DFT results

formula  space group  system  theory  remark  result  measured
Na2SiMoO6  R-3  -  DFT-PBEsol  doubtful  m_h* (harmonic average over directions) 1.722 m_0  -
orthorhombic Al2Bi2Ni2O9  Pbam  -  PBE+U  -  largest single-site spin moment (m_max) 1.260 μ_B  -
bcc Li  -  -  DFT-PBE  -  bulk modulus B 14 GPa  bulk modulus = 12.1 GPa (bcc, single crystal, from stiffness constants)
hexagonal CuLiNa2Se2  P-6m2  under biaxial strain of +1% in the (0001) plane  DFT-PBEsol  -  V/N 19.9 Å³/atom  -
rhombohedral InN2Sc  R-3m  -  DFT-PBEsol  -  C13 102.2 GPa; C33 358.8 GPa; C44 85.83 GPa  -
tetragonal C2CrTa  P4/mmm  -  PET-OMat-S (machine-learned potential)  -  Voigt–Reuss–Hill shear modulus 156.7 GPa; E_VRH 387.4 GPa; C11 444.5 GPa; C12 190.0 GPa; C13 96.68 GPa; C33 544.2 GPa  -
ZrSi2O6  C222  at 4.5 GPa  LAK  doubtful  m_h* (harmonic average over directions) 1.774 m_0  -
CoGe3Ni2Si3  I-4m2  on the lattice of CoPd3Ni2Si3  DFT-PBEsol  -  mean nearest-neighbour distance 2.378 Å; average distance from the Ge site to its 4 nearest neighbors 2.390 Å  -
trigonal S2Se2TaW  P3m1  -  DFT (LDA)  -  V/N 19.0 Å³/atom  -
orthorhombic O6PbSc2Sn  Pmn21  -  DFT-PBE  -  electron effective mass m* 3.44 m_0  -
orthorhombic MgW  Cmmm  under biaxial strain of +0.75% in the (001) plane  DFT-PBE  -  V/N 17.4 Å³/atom  unstrained MgW (P2/c): volume = 32.58 Å³/atom (diffraction)
AgHF2  R-3m  -  DFT-PBE  -  density 4.067 g/cm^3; mean nearest-neighbour distance 1.491 Å; a-axis length 3.847 Å; c-axis lattice parameter 14.04 Å; average distance from the Ag site to its 6 nearest neighbors 2.521 Å  -
MoSeTe  P63mc  -  LAK  -  m_h* (harmonic average over directions) 0.987 m_0  -
CsKGe2Br6  Pm  -1% uniaxial strain along [100]  DFT-PBEsol  -  electron effective mass m* 0.52 m_0  -
WMoSe4  P-6m2  +1.6% biaxial strain in the (0001) plane, other dimensions held  PBE+D3(BJ)  -  m_h* (harmonic average over directions) 0.816 m_0; E_strained − E_unstrained 6.843 meV per atom; average of the two in-plane principal stresses (tension taken as positive) 3.473 GPa  -
tetragonal Ag2Cd  I4/mmm  under biaxial strain of +1.5% in the (001) plane  PET-OMAD-S (machine-learned potential)  -  softest optical mode frequency at q = 0 (negative if unstable) 123.3 1/cm  -